## rhombohedral In2 S5 Zn2 [R3m]
rVV10 results
cell length a: 3.929 Å
lattice parameter c: 46.231 Å
experiment: a = 3.85, c = 46.27 Å (diffraction)

## cubic platinum diarsenide (PtAs₂) [Pa3̄]
PBE results
ΔE_f: -0.51 eV per atom
experiment: formation enthalpy = -176 kJ/mol (give or take 0.051, at 298 K, from decomposition pressures by torsion effusion)

## cubic dinickel orthosilicate (Ni₂SiO₄) [Fd3̄m]
r2SCANh results
single-crystal elastic constant C33: 386 GPa
single-crystal elastic constant C44: 111 GPa
single-crystal elastic constant C66: 111 GPa
experiment: C44 = 106 GPa (single crystal, 293 K, Brillouin spectroscopy)

## jadarite NaLiHSiB₃O₈
HSE06 results
K_0: 56 GPa

## alpha-tricadmium diphosphide [P4₂/nmc]
OFR2 results
mean atomic volume: 23.4 Å^3/atom
experiment: Cd3P2 (Pn-3m): volume = 22.25 Å³/atom (diffraction)

## triclinic zinc molybdenum oxide (ZnMoO₄) [P1̄]
HSE06 results
static dielectric constant ε_0: 9.1
experiment: static permittivity = 8.67 (ceramic, microwave frequency)

## cubic perovskite potassium trifluoronickelate
r²SCAN results
calculated energy band gap: 3.28 eV
experiment: band gap = 6.2 eV (cubic perovskite, approximate value)

## hercynite (ferrous aluminate)
B3LYP results
calculated energy band gap: 3.53 eV

## cubic Na3 Si17 [Fd3̄m]
HSE06 results
ΔE_f: 0.03 eV per atom

## orthorhombic Ba3 Dy2 P4 S16 [Pbcn]
PBEsol results
mean atomic volume: 24.1 Å^3/atom
experiment: volume = 24.72 Å³/atom (293 K, diffraction)

## cubic Au1 Ga2 [Fm3̄m]
revPBE+D3 results
G (polycrystalline average): 16.5 GPa
effective isotropic Young modulus Y: 46.5 GPa
isotropic Poisson ratio ν: 0.410
single-crystal elastic constant C11: 100 GPa
single-crystal elastic constant C12: 79.3 GPa
single-crystal elastic constant C13: 79.3 GPa

## cubic nickel(II) chromite (NiCr₂O₄) [Fd3̄m]
r2SCAN+rVV10, Reuss's bound, as under hydrostatic pressure results
K_0: 182 GPa
experiment: NiCr2O4 (I41/amd): bulk modulus = 183 GPa (powder, 300 K, synchrotron XRD in helium-loaded diamond-anvil cell)

## monoclinic I6 Pb5 S2 [C2/m]
vdW-DF2 results
mean atomic volume: 41.1 Å^3/atom
experiment: volume = 35.26 Å³/atom (diffraction)

## GdVO4 [I41/amd]
PBE0 results
G (polycrystalline average): 49.4 GPa
effective isotropic Young modulus Y: 132 GPa
isotropic Poisson ratio ν: 0.333
single-crystal elastic constant C11: 233 GPa
single-crystal elastic constant C12: 42.7 GPa
single-crystal elastic constant C13: 85.1 GPa

## Heusler Pd₂TiSn [Fm3̄m]
LDA results
ΔE_f: -0.64 eV per atom

## galenobismutite (PbBi₂S₄)
SCAN results
remark: it relaxed far from the starting structure
ΔE_f: -0.39 eV per atom